Calculated properties

monoclinic S7SeSn4 in Cm, +2% uniaxial strain along [001]
functional: LDA
computed smallest direct gap: 1.003 eV

rhombohedral MoSeTe in R3m, +3% shear strain between [1-100] and [0001]
functional: PBE0@PBE
computed smallest direct gap: 2.577 eV

orthorhombic GeS2Sn in Pmn2_1
functional: GW (G0W0 from PBE)
computed smallest direct gap: 1.479 eV

Cl4F2Zr3, two-dimensional structure, -0.75% uniaxial strain in its plane, at right angles to a shortest lattice vector
functional: HSE06@PBE
computed smallest direct gap: 1.884 eV

trigonal Mg6S5Se in P3m1, -1% biaxial strain in the (10-10) plane
functional: PBE0@PBE
computed smallest direct gap: 4.469 eV

Y2ScAlO6 in P-6m2
functional: PBEsol
computed smallest direct gap: 3.096 eV

GaP, on the lattice of GaAs
functional: HSE06
computed smallest direct gap: 1.395 eV
experimental value: unstrained GaP (zincblende, F-43m): smallest direct gap = 2.78 eV (300 K)

cubic perovskite AgMgF3 in Pm-3m
functional: GW (G0W0 from PBE)
computed smallest direct gap: 5.778 eV

monoclinic Br2MoO2 in Cc
functional: HSE06@PBE
computed smallest direct gap: 2.317 eV

gamma-NOTa, -1.6% biaxial strain in the (001) plane
functional: PBEsol
computed smallest direct gap: 2.457 eV
experimental value: unstrained NOTa (C2/m): smallest direct gap = 2.59 eV (powder, optical)

BiOBr in Pnma, +1.5% biaxial strain in the (001) plane
functional: rVV10
computed smallest direct gap: 2.773 eV
experimental value: unstrained BiOBr (P4/nmm): smallest direct gap = 3.0 eV (293 K, optical absorption)

Ge2NPO in Cc, +3.6% biaxial strain in the (001) plane
functional: PBE
computed smallest direct gap: 2.062 eV